First-principles data

Q: What does PBEsol give for CsLaS2 [R-3m] (+2% biaxial strain in the (0001) plane) (remark: without LO-TO splitting)?
A: The highest zone-center phonon frequency is 230 cm⁻¹.

Task: estimate the MACE-MPA-0+D3(BJ) (machine-learned potential) result for Hg₃OTe₅Zn₃ [P3m1] (remark: without LO-TO splitting).
Answer: highest zone-center phonon frequency 461 cm⁻¹

Q: What does r2SCAN give for AlBN₃Sc [P3m1] (remark: without LO-TO splitting)?
A: The highest zone-center phonon frequency is 1055 cm⁻¹.

Task: estimate the revPBE+D3(BJ) result for PbFCl-type BrCaH (remark: doubtful: it relaxed to a cell whose proportions differ from the given one's by over 8%; without LO-TO splitting).
Answer: highest zone-center phonon frequency 1013 cm⁻¹

Q: What does PBEsol give for rock-salt InN [Fm3̄m] (biaxial ε∥ = +0.8%, (001) plane) (remark: without LO-TO splitting)?
A: The highest zone-center phonon frequency is 304 cm⁻¹.
Experimentally, InN (F-43m) has a highest zone-centre phonon of 457 cm⁻¹ (film, Raman scattering).

Q: What does PBE give for NbRu [P4/mmm] (-1% axial strain in the [110] direction) (remark: without LO-TO splitting)?
A: The highest zone-center phonon frequency is 151 cm⁻¹.

Task: estimate the CHGNet 0.3.0 (machine-learned potential) result for InNi₂O₆P [R3] (remark: without LO-TO splitting).
Answer: highest zone-center phonon frequency 737 cm⁻¹

Task: estimate the PBE+D3(BJ) result for ordered Hf₀.₅Zr₀.₅Se₂ [P3̄m1] (+1.2% shear, axes [11̄00] and [112̄0]) (remark: without LO-TO splitting).
Answer: highest zone-center phonon frequency 259 cm⁻¹

Task: estimate the PET-MAD-S 1.6 (machine-learned potential) result for AsNb [I4₁md] (remark: without LO-TO splitting).
Answer: highest zone-center phonon frequency 271 cm⁻¹
When it is measured, the highest zone-centre phonon is 268 cm⁻¹ (at room temperature, by Raman spectroscopy, on a single crystal).

Q: What does rigid-ion Morse (force field) give for rhombohedral BaTiO3 [R3m] (-0.8% biaxial strain in the (10-10) plane) (remark: without LO-TO splitting)?
A: The highest zone-center phonon frequency is 659 cm⁻¹.
When unstrained BaTiO3 (R3m) is measured, the highest zone-centre phonon is 522 cm⁻¹ (single crystal, Raman scattering).

Task: estimate the WC result for wurtzite AlP [P6₃mc] (biaxial ε∥ = -1.2%, (112̄0) plane) (remark: without LO-TO splitting).
Answer: highest zone-center phonon frequency 446 cm⁻¹

Q: What does MACE-MPA-0+D3(BJ) (machine-learned potential) give for S₂Se₂SnTi [P3m1] (remark: without LO-TO splitting)?
A: The highest zone-center phonon frequency is 328 cm⁻¹.

Q: What does PBE give for gamma-AlTi (remark: without LO-TO splitting)?
A: The highest zone-center phonon frequency is 301 cm⁻¹.

Q: What does PBEsol give for ordered Si₀.₆₂₅Ge₀.₃₇₅ [P4̄3m] (under 1 GPa) (remark: without LO-TO splitting)?
A: The highest zone-center phonon frequency is 473 cm⁻¹.

Q: What does PET-OMat-S (machine-learned potential) give for ordered HfGe₀.₅Sn₀.₅ [R3m] (remark: without LO-TO splitting)?
A: The highest zone-center phonon frequency is 200 cm⁻¹.

Q: What does PET-MAD-S 1.6 (machine-learned potential) give for ordered W₀.₅Mo₀.₅O₃ [P42₁2] (remark: without LO-TO splitting)?
A: The highest zone-center phonon frequency is 1029 cm⁻¹.

Q: What does PBEsol give for Zr2CP [P4/mmm] (remark: without LO-TO splitting)?
A: The highest zone-center phonon frequency is 452 cm⁻¹.

Q: What does PBEsol give for KSe [P6̄2m] (lattice parameters set to KTe values) (remark: without LO-TO splitting)?
A: The highest zone-center phonon frequency is 250 cm⁻¹.

Task: estimate the PBEsol result for ordered Mg₀.₅Zn₀.₅O [P3m1] (remark: without LO-TO splitting).
Answer: highest zone-center phonon frequency 536 cm⁻¹

Q: What does PBE give for a two-dimensional structure of S₂W (biaxially strained in plane by -2%) (remark: without LO-TO splitting)?
A: The highest zone-center phonon frequency is 435 cm⁻¹.

Task: estimate the MACE-MPA-0 (machine-learned potential) result for SrCaTi2O6 [I-42m] (+3% shear strain between [100] and [001]) (remark: without LO-TO splitting).
Answer: highest zone-center phonon frequency 809 cm⁻¹

Task: estimate the LDA result for ordered AlP₀.₅As₀.₂₅Sb₀.₂₅ [P4̄2m] (-3.6% axial strain in the [110] direction) (remark: without LO-TO splitting).
Answer: highest zone-center phonon frequency 417 cm⁻¹

Task: estimate the PBEsol result for CuAu-ordered GaP₀.₅As₀.₅ [P4̄m2] (+0.5% axial strain in the [001] direction) (remark: without LO-TO splitting).
Answer: highest zone-center phonon frequency 342 cm⁻¹

Task: estimate the PBEsol result for BeS₄Zn₃ [P3m1] (remark: without LO-TO splitting).
Answer: highest zone-center phonon frequency 582 cm⁻¹

Task: estimate the PBEsol result for ISbZn₂ [P6̄m2] (remark: without LO-TO splitting).
Answer: highest zone-center phonon frequency 142 cm⁻¹

Task: estimate the MACE-MPA-0 (machine-learned potential) result for ordered In₀.₅Ga₀.₅AlS₃ [Cm] (remark: without LO-TO splitting).
Answer: highest zone-center phonon frequency 443 cm⁻¹

Task: estimate the MACE-MPA-0 (machine-learned potential) result for NbZn₂ [Fd3̄m] (remark: without LO-TO splitting).
Answer: highest zone-center phonon frequency 296 cm⁻¹

Task: estimate the PET-OMat-S (machine-learned potential) result for ordered In₀.₅Ga₀.₅P [P3m1] (+5.4% shear, axes [11̄00] and [112̄0]) (remark: without LO-TO splitting).
Answer: highest zone-center phonon frequency 338 cm⁻¹
As measured, unstrained In0.5Ga0.5P (alloy, F-43m) has a highest zone-centre phonon of 372 cm⁻¹ (infrared transmission).

Q: What does MACE-MPA-0 (machine-learned potential) give for AgAlCu [P3m1] (remark: without LO-TO splitting)?
A: The highest zone-center phonon frequency is 257 cm⁻¹.

Task: estimate the PET-OMat-S (machine-learned potential) result for Pt4AgPdSn2 [R3m] (remark: without LO-TO splitting).
Answer: highest zone-center phonon frequency 156 cm⁻¹

Task: estimate the PET-OMAD-S (machine-learned potential) result for 4H-Cu [P6₃/mmc] (remark: without LO-TO splitting).
Answer: highest zone-center phonon frequency 256 cm⁻¹

Q: What does WC give for Te-I (remark: without LO-TO splitting)?
A: The highest zone-center phonon frequency is 124 cm⁻¹.
When it is measured, the highest zone-centre phonon is 142 cm⁻¹ (crystalline tellurium, Raman scattering).